First-principles data

| formula | space group | case | measured | theory | remark | result |
|---|---|---|---|---|---|---|
| Ga₂In₂SbTe₃ | Imm2, #44 | - | - | LDA | - | N(E) within ~0.2 eV of E_F 0.341 states/eV per atom |
| InAgMg₅ | P4/mmm, #123 | - | - | GAM | - | lowest optical phonon frequency at Γ (imaginary shown as negative) 73.51 cm^-1 |
| AlCsSe₃ | Cc, #9 | - | - | PET-OMAD-S (machine-learned potential) | - | lowest optical phonon frequency at Γ (imaginary shown as negative) 27.95 cm^-1 |
| C₁₀H₂I₂O₂S₂ | C2/c, #15 | - | - | r²SCAN+D3(BJ) | - | heat of formation -0.05 eV atom⁻¹ |
| AlNi₄Zr₅ | P4/m, #83 | -0.8% uniaxial deformation along [110] | - | PBEsol | - | N(E) within ~0.2 eV of E_F 0.710 states/eV per atom; E_strain 0.457 meV atom⁻¹; stress along the uniaxial loading direction (positive for tension) -0.943 GPa |
| K3In2Br5 | I4/mmm | - | - | r2SCAN | - | cell parameter a 4.677 Å; cell length c 33.08 Å; mass density 3.426 g cm⁻³; mean nearest-neighbor separation 3.300 Å |
| Ti₂GeAs₃ | P4̄m2, #115 | - | - | r²SCAN+rVV10 | - | atomic volume 16.6 Å3/atom |
| NbTaLu₂O₈ | P1̄, #2 | - | - | PBEsol | - | direction-averaged hole mass m_h (harmonic mean) 1.728 m₀ |
| Ni₄RuTa | F4̄3m, #216 | - | - | r2SCAN | - | bulk modulus 253 GPa |
| Ni₃Nb₄ | P6/mmm, #191 | cell parameters taken from Nb₄Au₃ | - | HSE06 | - | calculated energy band gap 0.00 eV |
| Fe10SnSi | C2/m | - | - | PBEsol+DMFT | - | highest long-lived on-site d-electron moment in the paramagnetic (PM) phase 2.273 μ_B; instantaneous d-shell moment (maximum over sites) 2.575 μ_B |
| IrTa₂ | I4/mmm, #139 | - | - | HSE06 | doubtful: it includes the strain energy of another functional's geometry | heat of formation -0.47 eV atom⁻¹ |
| Ga₂B₃N₅ | Cm, #8 | (010)-plane biaxial strain: +1.5%, cell clamped out of plane | - | PET-MAD-S 1.6 (machine-learned potential) | - | E_strain 8.100 meV atom⁻¹; mean biaxial stress (tension positive) 10.82 GPa |
| Lu₃SbO₃ | C2/m, #12 | - | - | HISS | - | calculated direct band gap 1.592 eV |
| SnZnY₂O₆ | C2/m, #12 | under an applied pressure of 2.5 GPa | - | r2SCAN | - | atomic volume 12.2 Å3/atom |
| double perovskite NiMoBa₂O₆ | - | - | - | HSE06 | not the ground state | calculated energy band gap 3.48 eV |
| Ga₅Ni₂RhRu₂ | R3̄m, #166 | +0.5% uniaxial deformation along [0001] | - | rSCAN | - | N(E) within ~0.2 eV of E_F 0.390 states/eV per atom |
| TiKCs₂F₆ | Fm3̄m, #225 | (111)-plane biaxial strain: -2.25%, cell clamped out of plane | - | MS-PBEl | doubtful: the cells may be in different spin or electronic states, so their differences needn't come from the stated change | N(E) within ~0.2 eV of E_F 0.558 states/eV per atom |
| AlAsSSe₃ | P1, #1 | +0.8% uniaxial deformation along [010] | - | HSE06 | - | atomic volume 27.7 Å3/atom |
| GaAs5 | Cc | - | - | HSE12s | - | calculated direct band gap 1.083 eV |
| Ti₂Sr₂O₅ | P4/mmm, #123 | - | - | PBEsol+U | - | atomic volume 13.2 Å3/atom |
| Al₂Zn₂Ti₂Hf | C2/m, #12 | - | - | r2SCAN | - | atomic volume 16.3 Å3/atom |
| MnSeTe | P3m1, #156 | - | - | TASK | - | calculated energy band gap 0.00 eV |
| C₇H₅Br₂NO₂ | P1̄, #2 | - | volume 12.35 Å³/atom (293 K, diffraction) | HSE06+D3 | - | atomic volume 12.6 Å3/atom |